Simulation summary

[optB86b-vdW] Y₃Th₂ (space group R-3m): net magnetic moment μ = 0.00 μ_B/atom
[r2SCAN] TcCo₂In₄ (space group P4/mmm), (103) surface: specific surface energy = 1.34 J/m2
[r2SCAN] gadolinium molybdate (space group C2/c) (remark: the magnetic order is undecided): maximum atomic magnetic moment μ_max = 6.88 Bohr magnetons, magnetization = 0.70 T, lowest energy among non-FM spin configurations, referenced to FM = 0.0 meV per magnetic atom
[HSE06+D3] Ag2GaAlTe4 (space group I-4): computed energy gap = 1.81 eV
[r2SCAN] SmRh₃C (space group Pm-3m), (100) surface: specific surface energy = 1.79 J/m2
[Boltzmann equation in the hybrid HSE06] Nd2SnTe (space group I41/amd) (remark: without scattering by electrons; metallic, and in good metals electrons carry most of the heat; the lattice part leaves out scattering by electrons, so may be too high): κ_L anisotropy (max/min) at 300 K from the HSE06 phonon BTE = 1.32, smallest eigenvalue of κ_lat (HSE06, phonon BTE, T = 300 K) = 15.45 W/mK, HSE06 lattice thermal conductivity κ_lat at 300 K, averaged over x, y and z = 18.8 W/mK
[phonons alone in r²SCAN, at 300 K] V₃Mo₅ (space group P4/mmm): electron λ_mfp (300 K, r2SCAN, any SOC correction applied) = 14.2 nm, phonon-limited electrical resistivity at 300 K (r2SCAN, including any spin-orbit correction) = 5.78 micro-ohm cm
[PBEsol] Mo₅Ge₃ (space group I4/mcm): net magnetic moment μ = 0.00 μ_B/atom
[r2SCAN] bcc niobium, (321) surface: specific surface energy = 2.42 J/m2 [observed: Nb (Im-3m): mean surface energy = 2.1 J/m² (high temperature, printed temperature unit doubtful)]
[HSE06] Ba4HfO6 (space group R-3c): computed energy gap = 4.51 eV
[PBEsol] C49 titanium disilicide (space group Cmcm): atomic volume = 13.9 Å^3/atom [observed: TiSi2 (Fddd): volume = 14.14 Å³/atom (diffraction)]
[HSE06] Ba₂AgCoN₂ (space group Pmmm): computed smallest direct gap = 0.68 eV
[G0W0 from r²SCAN] dinickel germanide (space group P6₃/mmc): excited-electron lifetime at 2 eV from one-shot GW = 7.4 fs, electron inelastic mean free path λ at 2 eV in the G0W0 approximation = 5.5 nm, electron inelastic mean free path λ at 5 eV in the G0W0 approximation = 2.1 nm, inelastic lifetime τ of 2 eV holes in the G0W0 approximation = 3.1 fs, hole IMFP at 2 eV (G0W0) = 0.4 nm
[HSE06] Mg6Se5S (space group C2/m): net magnetic moment μ = 0.00 μ_B/atom
[r²SCAN+rVV10] Cu₂SiTe₃ (space group Cc): mass density = 5.80 g/cm3, ΔE vs. competing phases = 21 meV atom⁻¹, energy of cohesion = 3.51 eV atom⁻¹ [observed: Cu2SiTe3 (cubic): density = 5.47 g/cm³ (possibly tetragonal)]
[HSE06] ZnTa2O6 (space group Pbcn): atomic volume = 11.4 Å^3/atom [observed: volume = 11.32 Å³/atom (diffraction)]